DFT results

compound & symmetry & system & functional & remark & result & experimental value \\
\hline
Li2TaPO6 & R3 & - & GGA-PBE & - & hole mass (harmonic mean over directions) 2.241 m_e & - \\
B11 TiCu & - & ε$_{biax}$ = +2.25% in the (001) plane & LAK & - & density of states within about 0.2 eV of the Fermi level 0.514 states/eV per atom; mean Fermi velocity 4.090 10⁵ m/s & - \\
SnBiSbS$_{4}$ & - & two-dimensional (2D) nanosheet & GGA-PBE & doubtful & electron affinity 5.27 eV & - \\
Sr$_{2}$TaSnO$_{6}$ & P4/mmm & pressurized to 4.5 GPa & rVV10 & doubtful & density of states within about 0.2 eV of the Fermi level 0.171 states/eV per atom & - \\
Sc4GaN5 & R-3m & on the lattice of Sc4InN5 & GGA-PBEsol & - & hole mass (harmonic mean over directions) 0.638 m_e & - \\
TiS$_{2}$ & P$\bar{3}$m1 & ε$_{biax}$ = +0.5% in the (0001) plane & LDA & without LO-TO splitting & highest zone-center phonon frequency 381 cm⁻¹ & - \\
Ta & Im-3m & - & r²SCAN & - & volume 18.1 Å³ per atom & volume = 18.06 Å³/atom (diffraction) \\
Ga2InN3 & P-3m1 & +2% uniaxial strain along [11-20], other dimensions held & GGA-PBE & - & energy relative to the unstrained cell 4.331 meV/atom; uniaxial stress, positive in tension 6.443 GPa & - \\
Y$_{3}$GaO$_{6}$ & Cmc2$_{1}$ & uniaxially strained by -0.5% along [001] & MACE-MPA-0+D3(BJ) (machine-learned potential) & - & energy relative to the unstrained cell 0.254 meV/atom; uniaxial stress, positive in tension -1.215 GPa & - \\
GaAl$_{2}$N$_{2}$Sb & P2$_{1}$ & - & GGA-PBE & - & volume 15.3 Å³ per atom & - \\
SnZn$_{3}$O$_{4}$ & P4/mmm & - & MACE-MPA-0 (machine-learned potential) & - & formation energy -1.15 eV per atom & - \\
CrAlO$_{2}$Cl$_{2}$ & Pmm2 & uniaxially strained by -1.5% along [010] & LDA+U & - & mean electron effective mass 1.25 electron masses & - \\